Computed values

* Mg<sub>2</sub>AlO<sub>2</sub>(BO<sub>3</sub>) [Pbam], (201) slab: r2SCAN+rVV10 surface formation energy 1.50 J/m^2
* Bi14SnTcAs8S12 [P3m1]: r2SCAN+rVV10 theoretical density 7.33 g cm⁻³, decomposition energy (negative if stable) 104 meV/atom, cohesive energy of the solid 3.17 eV/atom
* melilite-type Sr<sub>2</sub>MnSi<sub>2</sub>O<sub>7</sub>: r2SCAN+U mean atomic volume 14.2 Å³/atom [expt.: volume = 14.21 Å³/atom (293 K, diffraction)]
* wurtzite MgTe [P63mc], Sb on Te's site: the study of a defect (r2SCAN+rVV10, against HSE06's band edges) ΔH<sub>f</sub> of the defect at E<sub>F</sub> = E<sub>VBM</sub> + E<sub>g</sub>/2 in its most favorable growth limit 0.81 eV
* Zr<sub>4</sub>Ti<sub>2</sub>TaMoSe<sub>16</sub> [C2/m]: r2SCAN+rVV10 theoretical density 5.77 g cm⁻³, decomposition energy (negative if stable) 51 meV/atom, cohesive energy of the solid 5.06 eV/atom
* Li<sub>4</sub>SrSb<sub>2</sub> [R-3m]: HSE06+D3 magnetic moment per atom 0.00 Bohr magnetons per atom
* LiYTe<sub>2</sub>(0001) surface [R-3m], a different cut: DFT-r2SCAN (remark: may be polar) surface formation energy 0.71 J/m^2
* SrSeO<sub>3</sub> [Pnma]: DFT-HSE06 calculated electronic band gap 5.30 eV
* BaNbTcO<sub>7</sub> [R-3]: DFT-r2SCAN mean specific surface energy of the Wulff polyhedron 0.27 J/m^2, percentage area of the main crystallographic form in the equilibrium habit 51 %, degree of flatness of the equilibrium particle shape 1.84, elongation of the equilibrium morphology 1, sphericity of the Wulff shape 0.83, energy of formation of a 5 nm nanocrystal -2.421 eV/atom
* CsCl-type RuSi [Pm-3m]: DFT-r2SCAN theoretical density 8.67 g cm⁻³, decomposition energy (negative if stable) 10 meV/atom, cohesive energy of the solid 6.13 eV/atom, density of states at the Fermi energy 0.12 per eV per atom [expt.: density = 8.5 g/cm³ (β, B2)]
* Ti<sub>5</sub>Si<sub>4</sub> [P4<sub>1</sub>2<sub>1</sub>2]: DFT-r2SCAN G-modulus 102 GPa, elastic modulus 250 GPa [expt.: Young's modulus = 241 GPa (polycrystal, nanoindentation at 50 mN)]
* Sr<sub>2</sub>C<sub>2</sub>O [Pnma]: DFT-r2SCAN enthalpy of formation -1.13 eV/atom
* LaZnPO(102) surface [P4/nmm]: DFT-r2SCAN ionization potential 3.87 eV
* Ca2Bi2O7 [Pnma]: DFT-r2SCAN enthalpy of formation -1.86 eV/atom
* ordered Hg<sub>0.5</sub>Cd<sub>0.25</sub>Zn<sub>0.25</sub>S [I-42m]: r2SCAN+rVV10 elongation of the equilibrium morphology 1, degree of flatness of the equilibrium particle shape 1.34, percentage area of the main crystallographic form in the equilibrium habit 47 %, mean specific surface energy of the Wulff polyhedron 0.46 J/m^2, energy of formation of a 5 nm nanocrystal -0.445 eV/atom, sphericity of the Wulff shape 0.90
* Ta2VB6 [P6/mmm]: DFT-PBEsol mean atomic volume 8.6 Å³/atom
* BePdCl<sub>6</sub> [P1]: DFT-r2SCAN G-modulus 5 GPa, elastic modulus 11 GPa
* NaRe<sub>8</sub>Te<sub>8</sub>Se<sub>8</sub>Cl<sub>31</sub> [P1]: HSE06+D3 enthalpy of formation -0.69 eV/atom
* AcTiO<sub>3</sub> [Pm-3m]: DFT-r2SCAN (remark: the magnetic order is undecided) magnetic moment per atom 0.00 Bohr magnetons per atom
* Zr<sub>3</sub>TlC<sub>2</sub> [P6<sub>3</sub>/mmc]: DFT-r2SCAN enthalpy of formation -0.87 eV/atom
* YIn<sub>3</sub>Se<sub>6</sub> [R3]: a fit to the RPA's screening (on r2SCAN's bands) screening parameter μ 1.20 Å⁻¹
* LiRhSiO4 [Pnma], (0 1 0) facet: DFT-r2SCAN (remark: may be polar) surface formation energy 1.45 J/m^2
* cubic SnWO<sub>4</sub>: DFT-HSE06 mean atomic volume 18.2 Å³/atom [expt.: SnWO4 (Pnna): volume = 13.65 Å³/atom (diffraction)]
* CsBa<sub>6</sub>HfRu<sub>4</sub>O<sub>18</sub> [P3m1]: r2SCAN+rVV10 G-modulus 56 GPa, elastic modulus 142 GPa